CsKV2N4 (F-43m) by SevenNet-0 (machine-learned potential) -> Hill-averaged shear modulus GH 27.63 GPa, polycrystalline Young's modulus (Hill) 76.36 GPa, elastic modulus C11 128.6 GPa, elastic modulus C12 97.23 GPa, elastic modulus C44 40.36 GPa, Poisson's ratio νH in the Hill approximation 0.382
RuB2 (Pmmn) by r2SCAN meta-GGA -> calculated electronic band gap 0.00 eV [experiment: band gap = 0 eV (orthorhombic layered, puckered boron honeycomb, metallic, no gap)]
monoclinic ordered Zr₀.₅Hf₀.₂₅Ti₀.₂₅Si (Pm), (1,1) superlattice by PET-MAD-S 1.6 (machine-learned potential) -> B0 134 GPa
hexagonal Ru₂BC (P-6m2), (2,2) superlattice by MACE-MPA-0 (machine-learned potential) -> atomic volume 9.9 A^3/atom
rhombohedral Nb₂Ru₃Ge₂ (R3m) by r2SCAN meta-GGA -> atomic volume 15.9 A^3/atom
tetragonal ordered Ba₂Zn₀.₅Cd₀.₅ (P4/mmm), (1,1) superlattice by PET-OMAD-S (machine-learned potential) -> atomic volume 42.0 A^3/atom
tetragonal ordered Hf₀.₅Ti₀.₅Fe₂Al (P4/mmm), (1,1) superlattice by r2SCAN meta-GGA -> enthalpy of formation -0.22 eV per atom
hexagonal EuAgAs (P6₃/mmc) by HSE06 hybrid DFT -> calculated electronic band gap 0.00 eV
tetragonal Ti₆TlInN₂ (P4/mmm), (2,2) superlattice by GGA-PBEsol -> near-Fermi-level density of states (DOS, window half-width ≈ 0.4 eV) 1.091 states/eV per atom
tetragonal MoAu₃ (I4/mmm) by r2SCAN meta-GGA -> near-Fermi-level density of states (DOS, window half-width ≈ 0.4 eV) 0.692 states/eV per atom, electron spin polarization in an energy window around EF 26.69 %, maximum atom-resolved spin moment 2.292 μB
trigonal CaZnBiH (P3m1) by GGA-PBEsol -> CBM effective mass 0.21 mₑ
tetragonal Ti₂ON (P4/mmm) by HSE06 hybrid DFT -> near-Fermi-level density of states (DOS, window half-width ≈ 0.4 eV) 0.415 states/eV per atom